TiFeSi (Ima2): calculated and measured properties

Volume. Calculations give 12.98 Å³/atom with BEEF-vdW and 12.95 Å³/atom with PBE. In the lab it is 13.23 Å³/atom (diffraction).

Density. Calculations give 5.62 g/cm³ with BEEF-vdW and 5.63 g/cm³ with PBE. Experiment gives 5.57 g/cm³ (ordered Fe2P-type superstructure, orthorhombic, directly measured density).